We ran r²SCAN on In2ScTi5Ag4 (I4/mmm) and found that its formation energy is -0.08 eV/atom.

When RbAuS2 (Pmmm) is calculated with GGA-PBEsol, the transverse speed of sound in a polycrystal is 1.431 km/s and the elastic Debye temperature is 158.1 K.

We ran PET-OMat-S (machine-learned potential) on HfTi2Zn3 (P-3m1) and found that its formation energy is -0.19 eV/atom.

We ran r²SCAN on SrRhZn (P4/nmm) and found that its density of states within about 0.2 eV of the Fermi level is 0.482 states/eV per atom, its Drude plasma energy (mean over directions) is 4.261 eV, its Drude plasma energy (in the basal plane) is 4.940 eV, its Drude plasma energy (along c) is 2.381 eV, its resistivity times mean free path, ρλ (mean over directions) is 15.84 10⁻¹⁶ Ω m² and its resistivity times mean free path, ρλ (in the basal plane) is 12.25 10⁻¹⁶ Ω m².

When K3VSe4 (I-43m) (keeping the Tl3VSe4 lattice) is calculated with r²SCAN+SOC, the calculated band gap is 1.24 eV.

When Zr3AgZn2 (P4/mmm) is calculated with r²SCAN+rVV10, the volume is 18.7 Å³/atom.

When CaMg5Sb4 (P-3m1) is calculated with MS1, the hole mass (harmonic mean over directions) is 0.221 m_e.

When LiYSeTe (P3m1) (keeping the LiScSeTe lattice) is calculated with HSE, the calculated band gap is 2.00 eV.

When ScAl4N5 (I-4m2) ([100] axis strained uniaxially by -2.25%) is calculated with GGA-PBEsol, the energy relative to the unstrained cell is 5.040 meV/atom and the uniaxial stress, positive in tension is -6.425 GPa.

We ran GGA-PBEsol on RaSnF6 (R-3) and found that its mean electron effective mass is 0.55 m_e.

We ran r²SCAN on AlGeO3 (P-31m) (at 5 GPa) (remark: doubtful: two programs disagree under PBEsol) and found that its shortest distance from Ge to its first shell of neighbours is 1.776 Å and its longest distance from Ge to its first shell of neighbours is 1.776 Å.

When rock-salt tantalum(IV) carbide (Fm-3m) ([111] axis strained uniaxially by +3%) is calculated with r²SCAN, the volume is 11.3 Å³/atom. As measured, unstrained TaC (Fm-3m) has a volume of 11.04 Å³/atom (diffraction).

When In3GaSbAs3 (P3m1) is calculated with MS-B86bl, the formation energy is -0.17 eV/atom.

We ran r²SCAN on MgTlAlSeTe3 (P1) and found that its hole mass (harmonic mean over directions) is 0.819 m_e.

When Cd5ZnTe3SSe2 (Cm) is calculated with GGA-PBEsol, the transverse speed of sound in a polycrystal is 1.658 km/s and the elastic Debye temperature is 180.0 K.

We ran SevenNet-0 (machine-learned potential) on In3AlSe6 (R3) (under biaxial strain of -0.75% in the (0001) plane) and found that its lowest optical phonon at the zone centre (negative if imaginary) is 23.97 cm⁻¹.

We ran PBEsol+DMFT on LiFeF4 (Cmmm) and found that its largest lasting moment of a d shell in the paramagnet is 4.808 μB and its largest instantaneous moment of a d shell is 4.826 μB.

We ran r²SCAN on Ti4CdC2P (P-6m2) (keeping the Ti4InC2P lattice) and found that its calculated band gap is 0.00 eV.

We ran vdW-DF2 on Cu2SnBr6 (R-3) (at 4 GPa) and found that its lowest optical phonon at the zone centre (negative if imaginary) is 47.19 cm⁻¹.

We ran GGA-PBEsol on PbGa2Te4 (Cccm) and found that its volume is 30.9 Å³/atom.

We ran HSE on BaCo2Si2 (I4/mmm) (remark: without LO-TO splitting) and found that its highest zone-center phonon frequency is 414 cm-1.

When ScMo5 (C2/m) (+1.5% (001) biaxial strain, out-of-plane dimension fixed) is calculated with GGA-PBEsol, the lowest optical phonon at the zone centre (negative if imaginary) is 137.4 cm⁻¹.

We ran r²SCAN on Mg3CdS4 (Cmmm) and found that its calculated band gap is 2.18 eV.

When Ba2CaRuS6 (I4/m) is calculated with GGA-PBEsol, the elastic constant C33 is 111.3 GPa, the elastic constant C44 is 13.76 GPa, the Poisson's ratio (Hill average) is 0.343, the longitudinal speed of sound in a polycrystal is 4.692 km/s, the transverse speed of sound in a polycrystal is 2.292 km/s and the elastic Debye temperature is 269.4 K.

When CdMnTe2 (Pmm2) is calculated with r²SCAN (remark: not the ground state), the volume is 33.7 Å³/atom.

We ran r²SCAN on MgIn8 (I4/mmm) (remark: doubtful) and found that its density of states within about 0.2 eV of the Fermi level is 0.385 states/eV per atom.

When YAgCuIn (F-43m) is calculated with OFR2, the volume is 19.1 Å³/atom.

We ran PET-OMat-S (machine-learned potential) on Mo5Ru3 (Cmmm) and found that its formation energy is 0.16 eV/atom.

When ε-tantalum(III) nitride (P-62m) is calculated with LDA, the density of states within about 0.2 eV of the Fermi level is 0.103 states/eV per atom.

When BaSrAu2Ga2Sn4 (Amm2) is calculated with HSE (remark: without LO-TO splitting), the highest zone-center phonon frequency is 203 cm-1.

When LiSb3O4Cl2 (Amm2) is calculated with r²SCAN, the hole mass (harmonic mean over directions) is 0.900 m_e.

We ran GGA-PBEsol on AgMg2GaS4 (I-42m) and found that its long-wavelength refractive index (mean over directions) is 2.325 and its birefringence (extraordinary less ordinary index) is -0.076.